{"formula": "Al3AsSb2", "sg": "Imm2", "xc": "PET-MAD-S 1.6 (machine-learned potential)", "average volume per atom [Å³ per atom]": 27.2}
{"formula": "CsBr", "sg": "P63/mmc", "xc": "WC", "average volume per atom [Å³ per atom]": 46.4}
{"formula": "YWN3", "sg": "Pm", "xc": "rev-vdW-DF2", "average volume per atom [Å³ per atom]": 15.1}
{"formula": "3R-NbSe2", "case": "-1.5% uniaxial deformation along [11-20]", "measured": "unstrained NbSe2 (R3m): volume 21.62 Å³/atom (diffraction)", "xc": "rVV10", "average volume per atom [Å³ per atom]": 22.6}
{"formula": "hexagonal Li3P", "measured": "volume 14.63 Å³/atom (167 K, diffraction)", "xc": "DFT-PBEsol", "remark": "doubtful", "average volume per atom [Å³ per atom]": 14.3}
{"formula": "Ag2GaBS4", "sg": "I-4", "xc": "DFT-PBEsol", "average volume per atom [Å³ per atom]": 18.3}
{"formula": "In3NAs2", "sg": "P3m1", "case": "-1% biaxial strain in the (10-10) plane", "xc": "DFT-r2SCAN", "average volume per atom [Å³ per atom]": 23.6}
{"formula": "Ga2S2Se", "sg": "Cc", "case": "under biaxial strain of -3% in the (001) plane", "xc": "rSCAN", "average volume per atom [Å³ per atom]": 22.1}
{"formula": "Pb3As4", "sg": "P-43m", "xc": "PET-OMat-S (machine-learned potential)", "average volume per atom [Å³ per atom]": 31.0}
{"formula": "Cu2SnS3", "sg": "Imm2", "case": "under biaxial strain of +2% in the (001) plane", "measured": "unstrained Cu2SnS3 (Cc): volume 20.11 Å³/atom (diffraction)", "xc": "DFT-PBEsol", "average volume per atom [Å³ per atom]": 19.8}
{"formula": "La4Ti4SiGeO18", "sg": "Cm", "xc": "DFT-PBEsol", "average volume per atom [Å³ per atom]": 12.4}
{"formula": "BaSrSbCl", "sg": "R3m", "xc": "DFT-r2SCAN", "average volume per atom [Å³ per atom]": 37.6}